Simulation summary

compound  space group  case  theory  result  expt.
TiHfSe2Te2  P2/m, monoclinic  under uniaxial strain of -2% in the [010] direction  r2SCAN+D3(BJ)  mean density of states in a window of roughly ±0.2 eV centred on EF 0.217 states/eV per atom; E_strain 2.006 meV/atom; tension-positive uniaxial stress -1.475 GPa  -
chromium(II) sulfide  P63/mmc, hexagonal  in the unit cell of CrSe  r2SCAN meta-GGA  mean density of states in a window of roughly ±0.2 eV centred on EF 0.440 states/eV per atom; mean Fermi speed 2.819 10⁵ m/s; spin polarization around the Fermi energy 100 %; highest spin magnetic moment among all atomic sites 3.869 μ_B  unstrained CrS (C2/c): ordered moment = 3.4 μB (for Cr, 77 K)
fluorite-type BaBr2  Fm-3m  -  PET-MAD-S 1.6+D3(BJ) (machine-learned potential)  cell volume per atom 37.6 Å³/atom  BaBr2 (Pnma): volume = 33.90 Å³/atom (diffraction)
CaAg2Ge2  Fmmm  -  optB88-vdW  mean density of states in a window of roughly ±0.4 eV centred on EF 0.319 states/eV per atom  -